Simulation summary

| Crystal | Symmetry | System | Functional | Calculated VBM–CBM gap [eV] | experimental value |
|---|---|---|---|---|---|
| WSTe | No. 6 | - | SCAN | 1.1 | - |
| MoIr | Cmmm | - | MS0 | 0.0 | MoIr (Pmma): band gap 0 eV (a metal, no gap) |
| AcRhH6 | R-3m | -2% biaxial strain in the (0001) plane | HSE06 hybrid DFT | 3.1 | - |
| AuV4C2P | No. 187 | keeping the Ta4AuC2P lattice | DFT (PBEsol) | 0.0 | - |
| ZnSn2O2Cl2 | No. 12 | - | HISS | 3.3 | - |
| CaSr3K2Rb2Sb4 | No. 42 | - | HSE06 hybrid DFT | 1.8 | - |
| CsLiSnBr6 | P312 | - | DD-r2SCANH | 4.9 | - |
| SnHgPb2Te4 | No. 99 | - | HSE06 hybrid DFT | 0.0 | - |
| Sc2AgRbS4 | No. 187 | - | HSE06 hybrid DFT | 2.7 | - |
| zircon-type lutetium phosphate | No. 141 | - | RS-DDH | 9.2 | band gap 8.27 eV (approximate value) |
| CdMg2S2Se | No. 36 | - | MS-PBEl | 2.9 | - |
| SnAs2O6F2 | No. 164 | - | DD-RSH-CAM | 7.1 | - |
| TiSiO4 (titanium orthosilicate) | No. 65 | under 15 GPa pressure | r2SCAN meta-GGA | 1.5 | - |
| Al2GaSb3 | No. 119 | - | WC | 0.6 | - |
| LiO | P42/mnm | at 10 GPa | SCAN | 4.2 | LiO (P63/mmc) at ambient pressure: optical gap 3.0 eV (powder, 295 K, UV/Vis diffuse reflectance) |
| ZnCdTl2F6 | No. 225 | - | evGW0@r2SCAN | 6.9 | - |
| AlTe (aluminum monotelluride) | No. 166 | (0001) biaxial strain, ε = +0.75% | rev-vdW-DF2 | 0.8 | - |
| Ga3Sc2La | No. 123 | (001)-plane biaxial strain: +1.6%, cell clamped out of plane | DFT (PBEsol) | 0.0 | - |
| IrBa2O4 | No. 139 | sheared by +3.6% between the [100] and [001] axes | rMS-RPBEl | 0.0 | IrBa2O4 (I4/mmm): band gap 0.11 eV (film, 295 K, optical absorption edge) |
| CsRbMgCdP2 | Pmm2 | - | HSE06 hybrid DFT | 1.6 | - |
| BiSrSe3 | No. 12 | - | DD-PBE0+SOC | 1.0 | - |
| ZnCd2Te3 | Cmc21 | - | HSE06 hybrid DFT | 1.8 | - |
| CdZn2Te3 | Cc | +0.75% biaxial strain in the (001) plane | DD-RSH-CAM | 2.2 | - |
| RhTeS2 | No. 12 | (001) biaxial strain, ε = +0.8% | r2SCAN meta-GGA | 0.0 | - |